Simulation summary

crystal & space group & method & largest sphere-integrated spin magnetisation [μ_B] & total energy of the lowest non-AM ordering minus that of the lowest AM ordering [meV per magnetic atom] & lab value \\
\hline
MgV2O4 & Pbcm, No. 57 & r2SCAN+U & 1.47 & -67 & MgV2O4 (tetragonally distorted spinel, I-4m2): ordered moment 0.47 μB (for V, neutron diffraction) \\